Task: estimate the AM05 result for tetragonal NbPd6Zn in P4/mmm, tetragonal.
Answer: density of states within about 0.4 eV of the Fermi level 0.534 states/eV per atom

Q: What does r2SCAN meta-GGA give for a neutral Hg-site vacancy (V_Hg) in monoclinic mercury(II) molybdate in C2/c, monoclinic (24-atom simulation cell) (remark: doubtful: the moment doesn't fit the electron count, so bands are partly filled on this k-mesh)?
A: The net spin moment of the cell is 1.287 μB and the largest spin moment on one atom is 0.480 μB.

Task: estimate the HSE06 hybrid DFT result for a Cu substitutional on Hg (Cu_Hg) in cinnabar-type mercury selenide (1 out of 12) (remark: doubtful: it includes the strain energy of another functional's geometry).
Answer: substitution energy 1.15 eV

Q: What does LAK give for a neutral Nb-on-Cr antisite defect (Nb_Cr) in cubic CrNb3 in Fm-3m, cubic (32-atom simulation cell)?
A: The density of states within about 0.4 eV of the Fermi level is 1.181 states/eV per atom.

Q: What does GGA-PBEsol give for the (110) surface of half-Heusler MgPdSb in F-43m (6.6 Å film)?
A: The density of states within about 0.2 eV of the Fermi level is 0.587 states/eV per atom.

Task: estimate the rMS-RPBEl result for neutral interstitial Kr (Kr_i) in orthorhombic BaMg2MnSe4 in Cmcm, orthorhombic (32 atoms per supercell, pure elements as reference) (remark: doubtful: it includes the strain energy of another functional's geometry).
Answer: formation energy 3.28 eV

Q: What does GGA-PBEsol give for a Si substitutional on Al (Si_Al) (next to 4 As) in trigonal Al4As3Ga2N3 in P3m1, trigonal (1 out of 12)?
A: The substitution energy is 0.71 eV.

Task: estimate the GGA-PBEsol result for a (11-20)-oriented surface of trigonal C4HfSiTi2 in P3m1, trigonal (5.0 Å thick film).
Answer: surface energy 2.05 J/m²

Q: What does r²SCAN+D3(BJ)-ATM give for a (010)-oriented surface of orthorhombic O8TiZr3 in Cmmm, orthorhombic (10.2 Å thick film)?
A: The surface energy is 1.26 J/m².

Task: estimate the GGA-PBEsol result for a (100) film of MgSnN2 (about 9 Å thick ({10-10} on the underlying hexagonal axes), with Ge for the outermost Sn).
Answer: electron affinity 4.18 eV

Q: What does vdW-DF-cx give for the (110) surface of Ti2Rh in I4/mmm (8.6 Å film)?
A: The work function is 3.80 eV.

Q: What does GGA-PBEsol give for an I substitutional on S (I_S) (6-fold site) in orthorhombic barium hafnium sulfide in Cmmm, orthorhombic (1 out of 18)?
A: The substitution energy is 1.04 eV.

Q: What does GGA-PBEsol give for a (11-20)-oriented surface of rhombohedral Al2Ga3P4Sb in R3m, rhombohedral (7.9 Å thick film)?
A: The ionization energy is 5.15 eV.

Task: estimate the r2SCAN meta-GGA result for OsOCl2 in Immm.
Answer: density of states within about 0.2 eV of the Fermi level 0.217 states/eV per atom and mean Fermi velocity 8.230 10⁵ m/s

Task: estimate the GGA-PBEsol result for a Cd substitutional on Cu (Cd_Cu) (site 1 of 3) in orthorhombic AuCu4La2Sn3 in C222, orthorhombic (1 out of 12).
Answer: density of states within about 0.4 eV of the Fermi level 0.443 states/eV per atom

Task: estimate the DFT-LDA result for a neutral vanadium-site vacancy (v_V) in cubic Mn4MoV in F-43m, cubic (24-atom simulation cell).
Answer: density of states within about 0.4 eV of the Fermi level 1.391 states/eV per atom

Q: What does HSE12s give for a (101)-oriented surface of anatase (titanium dioxide) (10.5 Å thick film)?
A: The computed smallest direct gap is 5.025 eV.
As measured, bulk TiO2 (anatase, I41/amd) has a smallest direct gap of 3.98 eV (experiment quoted from earlier work).

Task: estimate the GGA-PBEsol result for tetragonal Al2NiTi in P4/mmm, tetragonal.
Answer: volume 13.7 Å³ per atom

Task: estimate the r2SCAN meta-GGA result for a neutral Ti-site vacancy (V_Ti) (site 2 of 3) in orthorhombic TeTi5 in Cmmm, orthorhombic (36-atom simulation cell).
Answer: density of states within about 0.4 eV of the Fermi level 1.192 states/eV per atom

Q: What does r2SCAN meta-GGA give for a (11-20)-oriented surface of hexagonal Mo3Ru4W in P-6m2, hexagonal (4.1 Å thick film)?
A: The surface energy is 2.80 J/m².

Q: What does HSE03 give for the (10-10) surface of MgO in P63mc (11.3 Å film)?
A: The computed band gap is 3.12 eV.
In experiments on bulk MgO (Fm-3m), the band gap is 8.0 eV (probably optical gap).

Task: estimate the PBEsol+DMFT result for a (100)-oriented surface of tetragonal NbSn2 in I4/mmm, tetragonal (3.6 Å thick film).
Answer: largest lasting moment of a d shell in the paramagnet 0.619 μB, largest instantaneous moment of a d shell 1.922 μB and mass enhancement of the quasiparticles 1.364

Task: estimate the HSE06 hybrid DFT result for a (101)-cut slab of Co2Fe6N (film thickness ~8 Å, plane indexed on the ordered lattice, Cu replacing the outermost Co atoms).
Answer: density of states within about 0.2 eV of the Fermi level 0.219 states/eV per atom, spin polarisation near the Fermi level -1.14 % and largest spin moment on one atom 3.110 μB

Q: What does PET-OMAD-S (machine-learned potential) give for the (11-20) surface of In2Ga2P3As in P3m1 (8.0 Å film)?
A: The surface energy is 0.56 J/m².